Computed values

BaHo2O5Zn (#62) | GGA-PBE | unit-cell edge length a 12.367 Å | lattice constant b 5.726 Å | lattice parameter c 7.108 Å; vs lab value: a = 7.071, b = 12.342, c = 5.712 Å (orthorhombic green phase (BaY2CuO5 type), (Pbnm setting, x-ray powder Rietveld refinement, on the paper's own axes)
L12 Pd3Sn | r²SCAN+D4 | unit-cell edge length a 3.989 Å; vs lab value: a = 3.97 Å (cubic (fcc))
YbP (Fm-3m) | BEEF-vdW | unit-cell edge length a 5.671 Å; vs lab value: a = 5.554 Å (NaCl type)
MnP-type nickel monosilicide (#62) | PBE+D3 | unit-cell edge length a 5.104 Å | lattice constant b 3.349 Å | lattice parameter c 5.522 Å; vs lab value: a = 5.178, b = 3.331 Å (orthorhombic Pnma, Pnma setting, powder XRD, on the paper's own axes)
cobalt triphosphide (#204) | PBE+U | unit-cell edge length a 7.729 Å; vs lab value: a = 7.707 Å (skutterudite, 298 K)
yttrium chloride (#12) | vdW-DF2 | unit-cell edge length a 7.030 Å | lattice constant b 12.058 Å | lattice parameter c 6.460 Å | unit cell parameter beta 111.36 deg; vs lab value: a = 6.92, b = 11.94, c = 6.44 Å (diffraction, on the paper's own axes)
RuO2 (Pa-3) | vdW-DF-cx | unit-cell edge length a 4.831 Å; vs lab value: a = 4.859 Å (time-of-flight neutron powder diffraction)
PrPt (Pnma) | vdW-DF-cx | unit-cell edge length a 7.302 Å | lattice constant b 4.587 Å | lattice parameter c 5.701 Å
B2 zirconium cobalt | revPBE+D3 | unit-cell edge length a 3.143 Å; vs lab value: a = 3.181 Å (diffraction)
1:2 ordered perovskite barium magnesium tantalate | r²SCANh | unit-cell edge length a 5.770 Å | lattice parameter c 7.089 Å; vs lab value: a = 5.774, c = 7.094 Å (1:2 ordered hexagonal perovskite)
As2Br3Cd4 (#205) | BLYP | unit-cell edge length a 13.296 Å; vs lab value: a = 12.625 Å (150 K, diffraction)
Sr2CaWO6 (P21/c) | HSE | unit-cell edge length a 5.750 Å | lattice constant b 5.876 Å | lattice parameter c 10.016 Å; vs lab value: a = 5.77, b = 5.854 Å (powder X-ray diffraction, on the paper's own axes)
cubic calcium zirconate (#221) | vdW-DF3-opt2 | unit-cell edge length a 4.111 Å; vs lab value: a = 4.02 Å (diffraction)
Bi4Pb7Se13 (#12) | r²SCAN | unit-cell edge length a 14.183 Å | lattice constant b 4.256 Å | lattice parameter c 23.895 Å | unit cell parameter beta 96.77 deg; vs lab value: a = 13.991, b = 4.262, c = 23.432 Å (300 K, on the paper's own axes)
orthorhombic germanium monosulfide | r²SCAN+D4 | unit-cell edge length a 10.619 Å | lattice constant b 3.596 Å | lattice parameter c 4.454 Å; vs lab value: a = 10.494, b = 3.642, c = 4.305 Å (orthorhombic layered, single crystal, 300 K, single-crystal XRD, on the paper's own axes)
tetragonal thallium indium ditelluride (#140) | optB86b-vdW | unit-cell edge length a 8.505 Å | lattice parameter c 7.230 Å; vs lab value: a = 8.48, c = 7.189 Å (tetragonal TlSe-type (B37), powder, X-ray diffraction)
MnNi (#123) | optB86b-vdW | unit-cell edge length a 2.525 Å | lattice parameter c 3.564 Å; vs lab value: a = 2.61, c = 3.49 Å (diffraction)
LuN (Fm-3m) | PBE+D3 | unit-cell edge length a 4.723 Å; vs lab value: a = 4.76 Å
skutterudite cobalt triarsenide | GGA-PBEsol | unit-cell edge length a 8.150 Å; vs lab value: a = 8.204 Å (skutterudite, 298 K, powder X-ray diffraction)
A15 Nb3Sn (Pm-3n) | r²SCAN | unit-cell edge length a 5.304 Å; vs lab value: a = 5.293 Å (A15, 298 K)
CsSe3YZn (#63) | vdW-DF2 | unit-cell edge length a 4.302 Å | lattice constant b 16.281 Å | lattice parameter c 11.248 Å; vs lab value: a = 4.141, b = 15.815, c = 10.928 Å (153 K, diffraction, on the paper's own axes)
KS8Sb5 (#7) | PBE0 | unit-cell edge length a 8.481 Å | lattice constant b 19.842 Å | lattice parameter c 12.531 Å | unit cell parameter beta 132.18 deg
C15 Al2Gd | optB88-vdW | unit-cell edge length a 7.907 Å; vs lab value: a = 7.903 Å (MgCu2 type (C15), X-ray diffraction)
Cu2O2Sr (#141) | optB86b-vdW | unit-cell edge length a 5.446 Å | lattice parameter c 9.851 Å; vs lab value: a = 5.48 Å (single crystal, X-ray diffraction)